- HfIn<sub>4</sub>Ta (No. 123): BEEF-vdW density of states within about 0.4 eV of the Fermi level 0.531 states/eV per atom, highest zone-centre vibration of the computed cell 163.6 cm⁻¹
- HPTi (No. 216): TM volume 14.0 Å³/atom
- CSc<sub>2</sub> (No. 186): r2SCAN meta-GGA (remark: doubtful) phonon-limited resistivity at 300 K 49.3 μΩ cm
- Rh2O3(II)-type Al<sub>2</sub>O<sub>3</sub>: rigid-ion Morse (force field) volume 8.2 Å³/atom; vs expt.: Al2O3 (R-3c): volume = 8.47 Å³/atom (diffraction)